DFT results

| Crystal | Space group | Case | Method | Remark | Atomic volume [Å³ per atom] | expt. |
|---|---|---|---|---|---|---|
| NaICl2 | P63/mmc | - | SOGGA11 | - | 39.4 | - |
| Mg2AgBr5 | Cmcm, orthorhombic | - | PET-MAD-S 1.6 (machine-learned potential) | - | 27.7 | - |
| Mo3InO9 | P6mm, hexagonal | +1.2% uniaxial strain along [0001] | PET-OMat-S (machine-learned potential) | - | 15.0 | - |
| pyrite-type PbO2 | - | +2% uniaxial strain along [111] | GAM | - | 13.9 | unstrained PbO2 (P42/mnm): volume = 13.88 Å³/atom (diffraction) |
| TiPdNiGa | F-43m, cubic | - | PET-OMat-S (machine-learned potential) | - | 14.1 | - |
| Rh7Sn3 | C2/m, monoclinic | - | optB86b-vdW | - | 15.5 | - |
| NbPt | Pmma, orthorhombic | - | SevenNet-0 (machine-learned potential) | - | 16.7 | - |
| BaInGaO4 | Imma, orthorhombic | - | SevenNet-l3i5 (machine-learned potential) | - | 15.3 | - |
| ScBi | Pm-3m | - | PET-OMat-S (machine-learned potential) | - | 26.0 | - |
| CsNa2Bi | R3m, rhombohedral | - | DFT-r2SCAN | - | 45.2 | - |
| Pb3Ni2S5 | Cmmm | - | r2SCAN+rVV10 | - | 21.1 | - |
| TaPd | P4/nmm | -1% uniaxial strain along [100] | DFT-PBEsol | - | 16.1 | - |
| GaBNSb | P3m1, trigonal | at 3 GPa | rev-vdW-DF2 | - | 15.0 | - |
| Sr3Ag2Zn2Sb4 | P-3m1 | - | DFT-PBEsol | - | 27.2 | - |
| PbTiGeO5 | C2/c, monoclinic | at 4 GPa | PET-OMAD-S (machine-learned potential) | - | 12.5 | - |
| VTi2Si2C5 | P3m1 | - | DFT-HSE06 | - | 11.5 | - |
| Zr2TiBi | Cmcm, orthorhombic | - | DFT-PBEsol | - | 21.7 | - |
| C14H12N2Se4 | P-1, triclinic | - | rVV10 | - | 11.1 | - |
| VTiSi4 | F222 | +1.5% biaxial strain in the (001) plane | DFT-r2SCAN | - | 13.6 | - |
| rhombohedral graphite (C) | R-3m, rhombohedral | at 4 GPa | vdW-DF-cx | - | 8.1 | C (R-3m) at ambient pressure: volume = 8.74 Å³/atom (diffraction) |
| Ga2Se2Te | I41md, tetragonal | +1.5% biaxial strain in the (001) plane | DFT-PBEsol | - | 28.8 | unstrained Ga2Se2Te (I41md): volume = 28.26 Å³/atom (diffraction) |
| MoCo2NiSi5 | Cm | - | DFT-r2SCAN | - | 13.2 | - |
| Pb2Sb2S3Po2 | P-3m1, trigonal | - | rVV10 | - | 30.2 | - |
| YGa3 | Pm-3m | - | DFT-PBEsol | - | 18.6 | - |
| V3Rh2Pt | P4/mmm, tetragonal | - | MS-PBEl | - | 13.6 | - |
| Ta2Nb5 | C2/m, monoclinic | - | DFT-r2SCAN | - | 18.0 | - |
| VCo | P4/nmm, tetragonal | - | DFT-r2SCAN | - | 12.0 | - |
| LaSc3As4Se4 | Pm, monoclinic | - | DFT-PBEsol | - | 20.5 | - |
| NbW4Mo5 | P4/mmm, tetragonal | +1% uniaxial strain along [001] | PET-MAD-S 1.6 (machine-learned potential) | - | 16.1 | - |
| RbTlIn2Cl4 | P2/m | - | DFT-r2SCAN | - | 33.6 | - |
| VMnFeGa | F-43m, cubic | +1.2% uniaxial strain along [111] | DFT-r2SCAN | doubtful | 13.4 | - |
| ZrNbCu2Sn4 | Cmm2, orthorhombic | Cmm2 order | SevenNet-0 (machine-learned potential) | - | 20.0 | - |